- brunogeierite (GeFe2O4): rSCAN computed band gap 0.00 eV; vs lab value: optical gap = 2.3 eV (spinel, single crystal, approximate, optical absorption edge)
- Ca2NI(11-20) surface (R-3m), film thickness 3.8 Å: DFT-LDA computed band gap 1.44 eV
- Sc2AsPO8 (I-4m2): DFT (PBEsol) computed band gap 4.12 eV
- 2H-WTe2, sheet, 2L: PBE0@PBE computed band gap 2.07 eV; vs lab value: WTe2 (1T' monolayer, Pmn21): band gap = 0.06 eV (monolayer, film, doped, ARPES)
- Y2InCu3O6 (C2/m): HSE06 hybrid DFT computed band gap 3.26 eV
- AlNbO4 (aluminum niobium oxide) (Pbcn), (0 1 0) facet, film thickness 11.3 Å: DFT (PBEsol) computed band gap 2.75 eV
- 4H-SnS2, sheet, 5L: DFT-LDA computed band gap 1.02 eV; vs lab value: bulk SnS2 (4-layer polytype, P63mc): band gap = 2.22 eV (optical absorption)
- Sn2GeSi3N8 (R3m): HSE06@PBE computed band gap 2.75 eV
- Heusler MnRh2Ge(1 1 0) surface, film thickness 6.4 Å: PW91 computed band gap 0.00 eV
- Rb4HCl3 (P4/mmm), (110) surface, 9.7 Å film: PBE0@PBE computed band gap 4.46 eV
- Cs5Rb6NaO12 (cesium rubidium sodium oxide) (Pmm2): PBE+D3 computed band gap 1.56 eV
- Li2H2SeO5 (P21): RPBE computed band gap 4.41 eV
- Cd2Hg2SeTe3 (P3m1): DFT (PBEsol) computed band gap 0.00 eV
- Co2NiSi6 (cobalt nickel silicide) (P-3m1): DFT (PBEsol) computed band gap 0.00 eV
- C49 HfSi2 (Cmcm): rev-vdW-DF2 computed band gap 0.00 eV; vs lab value: band gap = 0 eV (metallic, no gap)
- InAl2Sb3 (indium aluminum antimonide) (I-4m2), (1 0 0) facet, film thickness 6.7 Å: DFT (PBEsol) computed band gap 0.00 eV
- SiP, sheet: DFT-LDA computed band gap 1.86 eV
- InGa3P4 (indium gallium phosphide) (P3m1), (11-20) facet, film thickness 4.0 Å: r2SCAN meta-GGA computed band gap 2.21 eV
- A-type Lu2O3 (P-3m1), (0001) surface, 11.4 Å film: HSEsol computed band gap 5.28 eV; vs lab value: bulk Lu2O3 (Ia-3): band gap = 5.5 eV
- Sn3CdSeTe3 (Pmmm): r2SCAN meta-GGA computed band gap 0.00 eV
- CoNiGeSi (P21), (100) surface, 4.5 Å film: PW91 computed band gap 0.00 eV
- LiMgVO4 (Cmcm): rSCAN computed band gap 3.64 eV; vs lab value: band gap = 3.43 eV (powder, UV-Vis diffuse reflectance)
- AgCrTe2 (P-3m1), (11-20) surface, 6.3 Å film: HSE06 hybrid DFT computed band gap 0.00 eV
- Zn2SSe (R3m), (11-20) surface, 4.0 Å film: DFT (PBE) computed band gap 2.61 eV
- TiNbSi2 (Cmmm), (010) surface, 4.5 Å film: DFT (PBEsol) computed band gap 0.00 eV
- 1T-HfS2, sheet, 3L: DFT-LDA computed band gap 0.93 eV; vs lab value: bulk HfS2 (P-3m1): band gap = 2.02 eV (300 K, transmittance and thermoreflectance)
- Cd3MgZn2O6 (cadmium magnesium zinc oxide) (P31m), (10-10) facet, film thickness 15.2 Å: r2SCAN meta-GGA computed band gap 1.14 eV
- BiSbS3 (Cm): PBE+D4 computed band gap 0.89 eV
- ThNi2P2 (thorium nickel phosphide) (P4/nmm), (1 0 0) facet, film thickness 10.2 Å: optB86b-vdW computed band gap 0.00 eV
- ZrPI (P3m1), sheet, 1 ML: AM05 computed band gap 1.62 eV
- InGaSeTe (P3m1), sheet, 2 layers: GLLB-SC computed band gap 1.13 eV
- In2BPAs2 (I-4m2): PBE+D3(BJ) computed band gap 0.00 eV